DFT results

Sr2PtPd3Si4 [C222]; PBEsol; average DOS within approximately ±0.4 eV of the Fermi level: 0.471 states/eV per atom
PdNb2Te6, Sn substituting for Nb in a sheet, 1 in 6; r2SCAN; average DOS within approximately ±0.4 eV of the Fermi level: 0.339 states/eV per atom
BaGaSbF [P4/nmm], neutral F vacancy, 32-atom cell; HSE06; average DOS within approximately ±0.4 eV of the Fermi level: 0.225 states/eV per atom
Ca2Mg3Ga [R-3m]; r2SCAN; average DOS within approximately ±0.4 eV of the Fermi level: 0.574 states/eV per atom
MgHf3N4 [Pm-3m], neutral N vacancy defect (next to 6 Hf), 32-site supercell; r2SCAN; average DOS within approximately ±0.4 eV of the Fermi level: 0.180 states/eV per atom
HfPd [Cmcm]; r2SCAN+SOC; average DOS within approximately ±0.4 eV of the Fermi level: 0.598 states/eV per atom
Y5Ga2Sn [Fmmm], neutral Y vacancy defect (14-fold site), 32-site supercell; r2SCAN+D3(BJ)+SOC; average DOS within approximately ±0.4 eV of the Fermi level: 0.797 states/eV per atom
Pd2Ni2AsP [P4mm]; HSE06; average DOS within approximately ±0.4 eV of the Fermi level: 0.479 states/eV per atom
Hf2Zn2Ga [P4/mbm]; r2SCAN; average DOS within approximately ±0.4 eV of the Fermi level: 0.420 states/eV per atom
Ni3AgCu4 [Pmm2]; PBEsol; average DOS within approximately ±0.4 eV of the Fermi level: 1.015 states/eV per atom; spin polarization ratio near the Fermi energy: -5.61 %; maximum local spin moment: 0.081 μB
Ca3InO [Pm-3m], neutral O vacancy defect, 35-site supercell; GAM; average DOS within approximately ±0.4 eV of the Fermi level: 0.540 states/eV per atom
RuAgSn4 [Fmmm], As-on-Sn substitution, 1 out of 16; r2SCAN; average DOS within approximately ±0.4 eV of the Fermi level: 0.329 states/eV per atom
Ge2SbSe3 [P-1], Al-on-Ge substitution (3-fold site), 1 out of 12; rVV10; average DOS within approximately ±0.4 eV of the Fermi level: 0.242 states/eV per atom
ZrNiSi [Imm2], Hf substituting for Zr (site 1 of 2), 1 in 8; PBEsol; average DOS within approximately ±0.4 eV of the Fermi level: 0.573 states/eV per atom
Ti3Cu4 [I4/mmm]; HSE06; average DOS within approximately ±0.4 eV of the Fermi level: 0.309 states/eV per atom; spin polarization ratio near the Fermi energy: -6.02 %; maximum local spin moment: 0.514 μB [lab value: ordered moment 0.17 μB (single crystal, for Ti, 5 K, single-crystal neutron diffraction)]
Ca2Pd3AuSi4 [P-4m2], neutral Pd vacancy defect (site 1 of 3), 40-site supercell; WC; average DOS within approximately ±0.4 eV of the Fermi level: 0.465 states/eV per atom
Ti2CoCu3Al2 [Pm], neutral Ti-on-Al antisite (5-fold site), 32-atom cell; PBEsol; average DOS within approximately ±0.4 eV of the Fermi level: 0.725 states/eV per atom
BaPt3Cu2 [P6/mmm]; r2SCAN+SOC; average DOS within approximately ±0.4 eV of the Fermi level: 0.496 states/eV per atom
ScSbSeTe2 [C2/m], neutral Te vacancy defect (next to 3 Sb), 30-site supercell; rVV10 (remark: doubtful: it relaxed to a cell whose proportions differ from the given one's by over 8%); average DOS within approximately ±0.4 eV of the Fermi level: 0.247 states/eV per atom
Cu8P [I4/mmm]; r2SCAN; average DOS within approximately ±0.4 eV of the Fermi level: 0.305 states/eV per atom
ScNi2Ge3 [Fmmm]; LDA; average DOS within approximately ±0.4 eV of the Fermi level: 0.515 states/eV per atom
Ba2LaYSe4 [P2/m]; PBEsol; average DOS within approximately ±0.4 eV of the Fermi level: 0.387 states/eV per atom
HfTiCrIr [I4/mmm]; LDA; average DOS within approximately ±0.4 eV of the Fermi level: 0.872 states/eV per atom; spin polarization ratio near the Fermi energy: -18.11 %; maximum local spin moment: 0.773 μB
Mn3ZnC2 [P63/mmc], Cr-on-Mn substitution (3-fold site), 1 out of 24; r2SCAN; average DOS within approximately ±0.4 eV of the Fermi level: 0.411 states/eV per atom; spin polarization ratio near the Fermi energy: -25.00 %; total spin moment per cell: 57.48 μB; maximum local spin moment: 2.746 μB